Calculated properties

Within DFT (PBEsol), AsGa3Sb2 (No. 156) (+2.4% uniaxial strain along [1-100]) is found to have a V/N of 26.9 Å³/atom.
AgLiSb2Sn (No. 115) was studied in DFT (PBE), where its computed energy gap equals 0.00 eV.
Within DFT (PBEsol), ordered Sc0.75In0.25N (No. 139) (+1% biaxial strain in the (001) plane) is found to have a V/N of 11.7 Å³/atom.
Within DFT (PBEsol), CaO6SrTi2 (No. 99) (+3.6% biaxial strain in the (001) plane, other dimensions held) (remark: doubtful) is found to have an average electron effective mass of 0.67 m_e.
K2NbO6Ta (No. 123) was studied in DFT (PBEsol), where its lattice constant a equals 3.988 Å, its c equals 7.977 Å, its crystallographic density Dx equals 5.864 g/cm³, its avg. NN distance rNN equals 2.157 Å, its shortest Nb–neighbor distance in the first coordination shell equals 1.992 Å and its distance from Nb to its farthest first-shell neighbor equals 1.994 Å.
Within r2SCAN meta-GGA, AlRuTaTi (No. 47) (remark: doubtful: it includes the strain energy of another functional's geometry) is found to have a formation energy per atom of -0.39 eV/atom.
Within HSE06@PBE, wurtzite magnesium telluride (+3% uniaxial strain along [1-100], other dimensions held) is found to have a computed lowest direct bandgap of 3.079 eV. When unstrained MgTe (β, wurtzite, P63mc) is measured, the band gap is 3.49 eV (direct).
Within SevenNet-l3i5 (machine-learned potential), Ge2HfO6Zr (No. 123) is found to have a Hill shear modulus of 59.41 GPa, an E_VRH of 158.7 GPa, a C11 of 237.6 GPa, a C12 of 164.3 GPa, a C13 of 81.79 GPa and a C33 of 316.0 GPa.
Within PET-OMat-S (machine-learned potential), In2GaP3 (P3m1) (on the lattice of In2GaAs3) is found to have a Hill shear modulus of 30.90 GPa, an E_VRH of 70.54 GPa, a C11 of 76.14 GPa, a C12 of 13.75 GPa, a C13 of 7.12 GPa and a C33 of 86.78 GPa.
Within PBE+D3(BJ), ordered In0.75Ga0.25Se (No. 156) (+1% biaxial strain in the (11-20) plane, other dimensions held) is found to have an E(ε) − E(0) of 0.969 meV atom⁻¹ and a direction-averaged in-plane stress σip (positive for tension) of 0.589 GPa.
Within PET-OMAD-S (machine-learned potential), Pb5SnS4Se2 (C2/m) is found to have a formation energy per atom of -0.52 eV/atom.
B2BaCuO5 (No. 5) (+3% biaxial strain in the (001) plane) was studied in DFT (PBE), where its V/N equals 14.0 Å³/atom. In the lab, unstrained B2BaCuO5 (C2) shows a volume of 13.04 Å³/atom (diffraction).
Al2AsGa4P5 (No. 8) (-2% biaxial strain in the (001) plane) was studied in DFT (PBE), where its hole conductivity effective mass (directional harmonic mean) equals 0.317 m_e.
Within DFT-LDA, Ge2Pb5Si5 (No. 156) (at 6 GPa) is found to have a V/N of 23.7 Å³/atom.
Within DFT (PBEsol), FeW (No. 65) is found to have a lattice constant a of 3.131 Å, a unit-cell edge length b of 4.183 Å, a c of 4.080 Å, a crystallographic density Dx of 14.90 g/cm³, an avg. NN distance rNN of 2.571 Å and a shortest Fe–neighbor distance in the first coordination shell of 2.571 Å.
Al3Te4 (Fd-3m) was studied in PET-MAD-S 1.6 (machine-learned potential), where its min. optical phonon freq. at Γ (imag. as negative) equals 63.58 cm-1.
ZB indium phosphide was studied in GFN1-xTB (tight binding), where its Hill shear modulus equals 25.82 GPa, its E_VRH equals 68.76 GPa, its C11 equals 91.22 GPa, its C12 equals 56.42 GPa, its C44 equals 33.64 GPa and its Poisson's ratio (Voigt–Reuss–Hill average) equals 0.332. In experiments on it, the shear modulus is 34 GPa, the Young's modulus is 86 GPa, the C11 is 101.1 GPa, the C12 is 56.1 GPa, the C44 is 46 GPa and the Poisson's ratio is 0.369 (zincblende, 300 K, stress and strain within {111} plane; derived from measured elastic constants, ultrasonic wave velocity).
Ga2SiTe (No. 156) (+2% biaxial strain in the (0001) plane, other dimensions held) was studied in PET-OMat-S+D3(BJ) (machine-learned potential), where its min. optical phonon freq. at Γ (imag. as negative) equals 46.60 cm-1.
ordered Cd0.5Zn0.5O (No. 115) (+4.5% shear strain between [110] and [001]) was studied in DFT-LDA, where its avg. NN distance rNN equals 2.010 Å, its shortest Zn–neighbor distance in the first coordination shell equals 1.959 Å and its distance from Zn to its farthest first-shell neighbor equals 1.963 Å.
Within CHGNet 0.3.0 (machine-learned potential), AlGa2P3 (No. 156) (+1% biaxial strain in the (0001) plane) is found to have a min. optical phonon freq. at Γ (imag. as negative) of 44.05 cm-1.
Within rev-vdW-DF2, NiCo2Si6 (P-3m1) is found to have a V/N of 12.8 Å³/atom.
anti-CdCl2-type Cs2O (R-3m) (+2.4% biaxial strain in the (0001) plane, other dimensions held) was studied in DFT (PBEsol), where its computed lowest direct bandgap equals 1.407 eV. As measured, unstrained Cs2O (R-3m) has a smallest direct gap of 2.2 eV (powder, 4.2 K, optical absorption).
ordered Hf0.5Ti0.5C (No. 123) was studied in optB88-vdW, where its DOS within ~0.2 eV of EF equals 0.143 states/eV per atom, its Hill shear modulus equals 179.8 GPa, its E_VRH equals 431.2 GPa, its C11 equals 475.5 GPa, its C12 equals 135.7 GPa and its C13 equals 104.9 GPa.
AlBr2N2Nb (No. 6) (+1% biaxial strain in the (100) plane, other dimensions held) was studied in PBE0@PBE, where its computed energy gap equals 3.14 eV.